{"compound": "orthorhombic PdSiTe", "space_group": "Pca21", "system": "+2% (100) biaxial strain", "method": "HSE06", "remark": "doubtful: the average over energy may be far from the value at the Fermi level itself, and can even change the other way", "D(E) averaged from about 0.4 eV below to about 0.4 eV above E_F [states/eV per atom]": 0.143}
{"compound": "rhombohedral Al13C2", "space_group": "R-3m", "method": "PET-MAD-S 1.6 (machine-learned potential)", "remark": "without LO-TO splitting", "top zone-centre optical mode [cm-1]": 821}
{"compound": "orthorhombic MgTiPt4Ga2", "space_group": "Amm2", "system": "cell parameters taken from MgScPt4Ga2", "method": "r2SCAN", "mean NN distance [angstrom]": 2.596, "mean distance d_avg of the 13 nearest atoms from the Ti site [angstrom]": 2.921}
{"compound": "tetragonal Fe4IrCoSi2", "space_group": "P-4m2", "method": "TM", "D(E) averaged from about 0.2 eV below to about 0.2 eV above E_F [states/eV per atom]": 0.332, "spin polarization near E_F [%]": 50.55, "maximum local spin moment [Bohr magnetons]": 2.744}
{"compound": "monoclinic Pd3Se4", "space_group": "C2/m", "method": "r2SCAN", "volume per atom [A^3/atom]": 20}
{"compound": "rhombohedral NaLuTe2", "space_group": "R-3m", "method": "MACE-MPA-0 (machine-learned potential)", "incompressibility [GPa]": 29}
{"compound": "orthorhombic PbSn2ZnTe4", "space_group": "Pmm2", "method": "r2SCAN", "heat of formation [eV atom⁻¹]": -0.3}
{"compound": "Al4NP2As", "space_group": "P3m1", "method": "r2SCAN", "mass per unit volume [g/cm3]": 2.934, "mean NN distance [angstrom]": 2.201, "cell parameter a [angstrom]": 3.723, "c [angstrom]": 24.40, "mean first-shell distance at the Al site [angstrom]": 2.280}
{"compound": "cubic MgMnF6", "space_group": "Fm-3m", "system": "+−+− spin arrangement", "method": "LDA", "magnetic moment [μB/atom]": 0.0}
{"compound": "tetragonal CaRu2BPb2", "space_group": "P4/mmm", "method": "PET-OMAD-S (machine-learned potential)", "Hill-averaged shear modulus G_H [GPa]": 41.52, "isotropic Young's modulus in the Voigt–Reuss–Hill (VRH) scheme [GPa]": 109.1, "elastic modulus C11 [GPa]": 240.5, "elastic modulus C12 [GPa]": 52.09, "elastic modulus C13 [GPa]": 58.22, "elastic modulus C33 [GPa]": 111.3}
{"compound": "C4H8CuN2O4", "space_group": "P21/c", "system": "at 4 GPa", "method": "r²SCAN+D3(BJ)", "magnetic moment [μB/atom]": 0.1}
{"compound": "Cu2Sb-type manganese aluminum germanide", "space_group": "P4/nmm", "method": "r2SCAN", "remark": "doubtful", "volume per atom [A^3/atom]": 15, "lab value": "volume 15.15 Å³/atom (diffraction)"}
{"compound": "tetragonal CuCr2S4 (copper thiochromite)", "space_group": "I41/amd", "system": "-2% (001) biaxial strain", "method": "SevenNet-0 (machine-learned potential)", "elastic strain energy [meV/atom]": 5.648, "mean in-plane stress (negative in compression) [GPa]": -2.702}
{"compound": "TiVSn2S8", "space_group": "P2/m", "method": "LDA", "D(E) averaged from about 0.4 eV below to about 0.4 eV above E_F [states/eV per atom]": 0.407, "spin polarization near E_F [%]": 35.56, "maximum local spin moment [Bohr magnetons]": 0.708}
{"compound": "monoclinic Cu4ScInAl2S4Se4", "space_group": "C2", "system": "-2% (100) biaxial strain", "method": "r2SCAN", "average electron effective mass [m₀]": 0.23}
{"compound": "tetragonal CoInAlSe4", "space_group": "I-4", "method": "PBEsol", "magnetic moment [μB/atom]": 0.4}